Calculated properties

- SbAuF6 [Fm-3m]: mTASK calculated direct gap E_g,dir 1.369 eV
- alpha-oxygen (O): r²SCAN0 magnetization M 1.0 μ_B/atom
- Cd4GeSiO8 [P2/m], +1.6% (010) biaxial strain: MGGAC calculated energy band gap 1.5 eV
- MoTa2S5Se [Cm], shear strain of +3% between the [100] and [010] directions: r²SCAN+D3(BJ)-ATM+SOC calculated energy band gap 0.0 eV
- CsNbCl3 [P63/mmc]: PBEsol formation energy from the elements -1.5 eV atom⁻¹
- Pd3Pt2Ni3 intermetallic [R3m], at p = 16 GPa: PBEsol+DMFT maximum long-time d-shell magnetic moment in the paramagnetic phase 0.492 μB, highest instantaneous on-site magnetic moment of the d electrons 1.059 μB, quasiparticle mass enhancement factor m*/m_b 1.881
- SrLa2HfO6 [R-3]: r²SCAN CBM effective mass 0.60 mₑ
- gallium telluride (Ga2Te3) [P61]: PBEsol hole effective mass m_h* harmonically averaged over directions 0.272 mₑ [measured: Ga2Te3 (α, cubic, F-43m): hole mass 0.23 m_e]
- A15 PtCr3: r²SCAN a 4.629 Å, ρ 11.75 g/cm^3, mean NN distance 2.383 Å, shortest Pt nearest-neighbour distance 2.588 Å, longest Pt–neighbour distance in the first coordination sphere 2.588 Å [measured: a = 4.706 Å (A15)]
- zirconium oxide (Zr3O) [R-3c], +2.25% uniaxial strain parallel to [11-20]: PBEsol density of states within about 0.2 eV of the Fermi energy 0.463 states/eV per atom, strain energy 3.821 meV atom⁻¹, tension-positive uniaxial stress 3.163 GPa
- Ti3Ga intermetallic [I4/mmm]: PBEsol ρ 5.611 g/cm^3, mean NN distance 2.739 Å, a 3.874 Å, cell length c 8.415 Å, average Ti-site bond length (12 nearest neighbors) 2.819 Å
- FeSn2 [Fddd], no spin: AM05 density of states within about 0.4 eV of the Fermi energy 1.036 states/eV per atom
- CeCoSb2 [P4/nmm], -1.6% biaxial strain in the (110) plane: PBEsol density of states within about 0.2 eV of the Fermi energy 0.926 states/eV per atom, electron spin polarization in an energy window around E_F -3.10 %, maximum local spin moment 0.978 μB, strain energy 6.682 meV atom⁻¹, direction-averaged in-plane stress σ_ip (positive for tension) -3.098 GPa
- AlH3 [R-3c], at 5 GPa: LDA volume per atom 7 Å^3/atom [measured: AlH3 (Pnnm) at ambient pressure: volume 9.52 Å³/atom (293 K, diffraction)]
- AlIn2P2As [P3m1], +1.6% (0001) biaxial strain: HSE06 a 4.177 Å, cell length c 20.06 Å, ρ 4.310 g/cm^3, mean NN distance 2.499 Å, shortest P nearest-neighbour distance 2.359 Å, longest P–neighbour distance in the first coordination sphere 2.568 Å
- titanium cobalt carbide (TiCoC2) [P4/nmm]: MACE-MPA-0 (machine-learned potential) lowest optical phonon frequency at Γ (imaginary shown as negative) -80.53 1/cm
- AlB2As3 [P63mc]: sX-LDA calculated energy band gap 0.5 eV
- hafnium indium oxide (Hf2InO) [P63/mmc]: SevenNet-0 (machine-learned potential) (remark: doubtful: it relaxed to a cell whose proportions differ from the given one's by over 8%; without LO-TO splitting) highest phonon wavenumber at q = 0 (without LO–TO splitting) 519 1/cm
- RbMgCuTe2 [I-4m2], +3% uniaxial strain along [110]: HSE06 average lateral strain -0.816 %
- lead cadmium fluoride (PbCdF4) [P4/mmm], at p = 15 GPa: M06-HF calculated direct gap E_g,dir 12.15 eV
- CuRu4Ni3 [P2/m]: HSE06 bulk modulus K 257 GPa
- tantalum titanium platinum selenide (TaTiPtSe6) [Cm], at p = 1 GPa: r²SCAN+rVV10 longest Ti–neighbour distance in the first coordination sphere 2.622 Å, volume strain ε_V -2.840 %
- Au4Co3IrTe8 [R-3m]: r²SCAN+rVV10 density of states within about 0.4 eV of the Fermi energy 0.300 states/eV per atom
- B5SbAs4 [R3m]: SCAN hole effective mass m_h* harmonically averaged over directions 0.273 mₑ